DFT results

We ran HSE06 on Cs3H6Rh [Fm-3m, No. 225] and found that its mean electron effective mass is 0.49 m_e. We ran PBEsol on Ta2Co [I4/mcm] (-3% uniaxial strain along [110]) and found that its volume is 14.9 Å³/atom. Experiment gives unstrained Ta2Co (I4/mcm) a volume of 15.49 Å³/atom (diffraction). When Fr3HBr2 [P-3m1] (on the lattice of Fr3HCl2) is calculated with PET-MAD-S 1.6+D3(BJ) (machine-learned potential), the bulk modulus is 14 GPa. We ran r2SCAN on BrClCrFIn [Pmm2, No. 25] (no spin) and found that its density of states within about 0.2 eV of the Fermi level is 1.153 states/eV per atom and its energy relative to the ferromagnetic start is 3006 meV per Cr atom. When Cd6S2SeTe3 [P3m1, No. 156] is calculated with PBEsol+D3 (remark: doubtful: the gap is so narrow that the bands may be crossed or inverted), the calculated band gap is 0.13 eV. We ran PBEsol on Co4Ni5Pt [Amm2, No. 38] and found that its density of states within about 0.2 eV of the Fermi level is 1.082 states/eV per atom, its spin polarisation near the Fermi level is -67.90 % and its largest spin moment on one atom is 1.753 μB. We ran MGGAC on CaGe2O5 [P-1] and found that its mean electron effective mass is 0.36 m_e. We ran WC on Ge2Si [P6_3/mmc, No. 194] and found that its density of states within about 0.2 eV of the Fermi level is 0.426 states/eV per atom. We ran r2SCAN on AuF6Rb [R-3, No. 148] (+1% biaxial strain in the (0001) plane) and found that its calculated smallest direct gap is 2.692 eV. We ran r2SCAN+D3(BJ) on C10H2F4O2S [P-1, No. 2] (at 1 GPa) and found that its calculated smallest direct gap is 3.413 eV. When potassium niobium oxide [Pm-3m, No. 221] (+0.5% uniaxial strain along [001]) is calculated with HSE06, the calculated smallest direct gap is 3.545 eV, the median energy of the optical transitions is 7.234 eV, the energy relative to the unstrained cell is 0.315 meV/atom and the uniaxial stress, positive in tension is 1.971 GPa. When CO8Si3 [C2, No. 5] is calculated with PBEsol, the bulk modulus is 58 GPa. When C52H62Si2 [P-1, No. 2] (at 3 GPa) is calculated with r2SCAN+D3(BJ), the lattice constant a is 7.062 Å, the lattice constant b is 7.621 Å, the lattice constant c is 17.51 Å, the density is 1.365 g/cm³, the mean distance to the nearest neighbour is 1.146 Å and the shortest distance from Si to its first shell of neighbours is 1.808 Å. Experiment gives C52H62Si2 (P-1) a = 7.7, b = 8.246, c = 17.916 Å (single crystal, 123 K, single-crystal X-ray diffraction, on the paper's own axes). We ran MACE-MPA-0 (machine-learned potential) on AuO6SbSr2 [C2/m, No. 12] and found that its volume is 14.8 Å³/atom. We ran HISS on Al3Fe4Mn [P4/mmm, No. 123] (-2% uniaxial strain along [001]) (remark: doubtful: it relaxed to a cell whose proportions differ from the given one's by over 8%) and found that its volume is 14.2 Å³/atom. We ran PET-OMat-S (machine-learned potential) on TiAuAl [P63/mmc] (+1.5% biaxial strain in the (10-10) plane) and found that its energy relative to the unstrained cell is 4.889 meV/atom and its mean in-plane stress, positive in tension is 3.103 GPa. When WMo3SSe7 [P3m1] is calculated with SG4, the calculated smallest direct gap is 0.773 eV. When AlIn5N4P2 [P3m1, No. 156] (-2% uniaxial strain along [11-20]) is calculated with r2SCAN, the lattice constant a is 3.668 Å, the lattice constant c is 18.35 Å, the density is 5.670 g/cm³, the mean distance to the nearest neighbour is 2.161 Å, the shortest distance from N to its first shell of neighbours is 1.854 Å and the longest distance from N to its first shell of neighbours is 2.232 Å. When Y4HfZr3O14 [R-3m] (on the lattice of Y4HfTi3O14) is calculated with PBE0, the calculated smallest direct gap is 5.060 eV. When SiTaTi [P-62m, No. 189] is calculated with LAK (remark: doubtful: it includes the strain energy of another functional's geometry), the formation energy is -0.62 eV/atom. We ran HSE06 on In3Se [R-3m, No. 166] and found that its density of states within about 0.2 eV of the Fermi level is 0.311 states/eV per atom, its mean Fermi velocity is 10.16 10⁵ m/s and its energy relative to the Imm2 structure is -28.37 meV/atom. When Ti2IrGa3 [R-3m] is calculated with PBEsol, the calculated band gap is 0.00 eV. When dimanganese trisulfide [R-3c, No. 167] (-1% biaxial strain in the (0001) plane) is calculated with PBEsol, the volume is 14.3 Å³/atom. We ran r2SCAN on HfP4Sr2Zr [Imma, No. 74] and found that its formation energy is -1.25 eV/atom.